* C, atomically thin sheet, +1% in-plane uniaxial strain perpendicular to the shortest lattice vector: PET-MAD-S 1.6 (machine-learned potential) strain energy 2.332 meV per atom, uniaxial membrane stress (negative in compression) 2.871 N/m
* CsCuI3 (P63/mmc): WC average DOS within approximately ±0.2 eV of the Fermi level 0.712 states/eV per atom
* wurtzite InP (P63mc), +3% uniaxial strain along [0001]: r²SCAN (remark: without LO-TO splitting) maximum zone-center phonon frequency (no LO-TO splitting) 317 1/cm [experiment: InP (F-43m): highest zone-centre phonon = 304 cm⁻¹ (at room temperature, by Raman scattering, on a single crystal)]
* fluorite-type CoSi2 (Fm-3m), -4.5% biaxial strain in the (001) plane: DFT-LDA average DOS within approximately ±0.2 eV of the Fermi level 0.338 states/eV per atom, mean Fermi velocity ⟨vF⟩ 7.145 10⁵ m/s, strain energy 39.96 meV per atom, mean biaxial stress (tension positive) -11.41 GPa
* Pt2Ag2AlAs (P4mm, tetragonal): GGA-PBE (remark: doubtful: it includes the strain energy of another functional's geometry) ΔHf -0.22 eV/atom
* KLiMn3O6 (C2, monoclinic): r²SCAN (remark: doubtful: the run may have ended in a false, metastable or unconverged electronic or spin state) direction-averaged hole mass mh (harmonic mean) 3.069 mₑ, highest spin magnetic moment among all atomic sites 3.677 μB
* Pb2Si4C3Ge3 (P3m1): DFT-LDA average DOS within approximately ±0.4 eV of the Fermi level 0.216 states/eV per atom
* cubic HfO2 (Fm-3m, cubic): GGA-PBEsol arithmetic mean of the Voigt and Reuss shear moduli 120.6 GPa, Hill Young's modulus EH 315.3 GPa, E − E(P21/c) 69.45 meV per atom [experiment: HfO2 (P21/c): shear modulus = 109.2 GPa (powder, sonic resonance at room temperature); HfO2 (monoclinic, P21/c): Young's modulus = 240 GPa (298 K)]
* B2Te3 (R-3c, rhombohedral): r2SCAN+rVV10 calculated minimum vertical band gap 0.552 eV
* ordered Zr0.5Ti0.5O2 (P2/c, monoclinic), -1% (010) biaxial strain: HSE calculated band gap 4.37 eV [experiment: unstrained Zr0.5Ti0.5O2 (alloy, Pbcn): band gap = 3.65 eV (diffuse reflectance at room temperature)]
* Co2GeSi (Pmn21): PW91 calculated band gap 0.00 eV
* rutile MgF2 (P42/mnm), +0.8% uniaxial strain along [110]: GGA-PBE lattice constant a 4.703 Å, length of lattice vector c 3.077 Å, density 3.040 g/cm^3, average nearest-neighbor distance 2.015 Å, smallest first-neighbour distance of magnesium 2.010 Å, maximum first-shell bond length around magnesium 2.026 Å [experiment: unstrained MgF2 (P42/mnm): density = 3.13 g/cm³ (given as specific gravity); unstrained MgF2 (sellaite, rutile type, P42/mnm): a = 4.621, c = 3.05 Å (291 K, X-ray diffraction)]
* Ca2NH (P-6m2, hexagonal), pressurized to 6 GPa: LAK volume per atom 16.7 A^3/atom [experiment: Ca2NH (Fd-3m) at ambient pressure: volume = 16.28 Å³/atom (293 K, diffraction)]
* GeSiN2O (Cc, monoclinic), Cc ordering, 43% unlike pairs: HSE06+D3(BJ) calculated band gap 5.35 eV
* ordered AgIn0.5Ga0.5S2 (I-4, tetragonal): GGA-PBE electron effective mass 0.11 mₑ
* In2SeS (P-6m2), P-6m2 order with 0% unlike pairs: PET-OMat-S+D3(BJ) (machine-learned potential) volume per atom 27.9 A^3/atom